Simulation summary

1. monoclinic MgGeSi$_{2}$O$_{7}$ [C2]: HSE06@PBE calculated band gap 5.58 eV
2. rhombohedral SnPbSTe [R3m], under an applied pressure of 4.5 GPa: SCAN (remark: doubtful: the gap is so narrow that the bands may be crossed or inverted) calculated smallest direct gap 0.160 eV
3. trigonal WMoSSe$_{3}$ [P3m1]: vdW-DF-C09 hole mass (harmonic mean over directions) 0.860 m_e
4. Pb4Zr2Sb2O13 [Imm2], -2.4% uniaxial strain along [100]: PBE0@PBE calculated band gap 3.22 eV
5. tetragonal magnesium chloride MgCl$_{2}$ [P4$_{2}$/mnm], -2% equibiaxial strain in (001): SCAN calculated band gap 5.71 eV [lab value: unstrained MgCl2 (R-3m): band gap = 7.5 eV (estimated from Cl K X-ray emission and absorption spectra)]
6. 3C-SiC [F$\bar{4}$3m]: r2SCAN (remark: without LO-TO splitting) top optical phonon 798 cm⁻¹ [lab value: highest zone-centre phonon = 797.5 cm⁻¹ (3C (zinc blende), 292 K, FTIR reflectance)]
7. hexagonal niobium titanium nitride Nb$_{3}$TiN$_{4}$ [P$\bar{6}$m2]: PBE density of states within about 0.2 eV of the Fermi level 0.350 states/eV per atom
8. tetragonal AlPS$_{4}$ [P$\bar{4}$2c]: PBE+D3(BJ) volume 23.4 Å³ per atom [lab value: AlPS4 (P222): volume = 23.99 Å³/atom (diffraction)]
9. SnSSe, atomically thin sheet, uniaxial Δa/a$_{0}$ = -1.2%, with a the shortest lattice vector: PBEsol calculated band gap 0.78 eV
10. tetragonal Co-Pt-Sn compound CoPtSn$_{4}$ [P4/mmm]: r²SCAN+rVV10 density of states within about 0.2 eV of the Fermi level 0.287 states/eV per atom
11. cubic perovskite CsCaF$_{3}$, +1% equibiaxial strain in (001): MACE-MPA-0+D3(BJ) (machine-learned potential) volume 19.2 Å³ per atom
12. SiGe [P3m1], +2.25% shear strain between [1-100] and [0001]: HSE06@PBE calculated smallest direct gap 1.099 eV
13. orthorhombic lead strontium titanium oxide PbSrTi$_{2}$O$_{6}$ [Pmm2]: PBE (remark: doubtful) energy of formation -2.73 eV per atom
14. Cd5ZnS6 [R3]: Stillinger-Weber (force field) volume 24.0 Å³ per atom
15. α-CsPbBr$_{3}$, under uniaxial strain of -1.6% in the [111] direction: PBEsol calculated smallest direct gap 1.365 eV
16. cubic scandium aluminum nitride Sc$_{3}$AlN$_{4}$ [Pm$\bar{3}$m]: RPBE energy of formation -1.43 eV per atom
17. tetragonal thorium osmium germanide ThOs$_{2}$Ge$_{2}$ [I4/mmm]: LDA volume 17.8 Å³ per atom
18. tetragonal scandium gallium aluminum nitride ScGa$_{2}$AlN$_{4}$ [P$\bar{4}$2m], +1% equibiaxial strain in (001): HSEsol calculated band gap 3.81 eV
19. Au$_{2}$Te$_{2}$S, atomically thin sheet: PET-OMat-S (machine-learned potential) energy of formation 0.14 eV per atom
20. hexagonal NbWS$_{2}$Te$_{2}$ [P$\bar{6}$m2], -3.6% equibiaxial strain in (0001): rev-vdW-DF2 volume 20.6 Å³ per atom
21. trigonal BiAlPAs [P3m1]: PBE+D3(BJ) (remark: doubtful: it includes the strain energy of another functional's geometry) energy of formation -0.04 eV per atom
22. tetragonal Nb-Rh-Pt compound Nb$_{6}$RhPt [P4/mmm]: PBEsol density of states within about 0.2 eV of the Fermi level 0.972 states/eV per atom
23. orthorhombic silver thallium telluride AgTlTe [Pnma]: r2SCAN lattice constant a 8.782 Å, lattice constant b 4.912 Å, lattice constant c 7.930 Å, density 8.540 g/cm³, mean distance to the nearest neighbour 2.999 Å [lab value: a = 8.754, b = 4.854, c = 7.75 Å (diffraction, on the paper's own axes)]
24. Ba2LaCu3O7 [Pmmm], +2% biaxial strain in the (001) plane: PBEsol longest distance from Cu to its first shell of neighbours 2.096 Å, strain normal to the (001) plane -1.615 %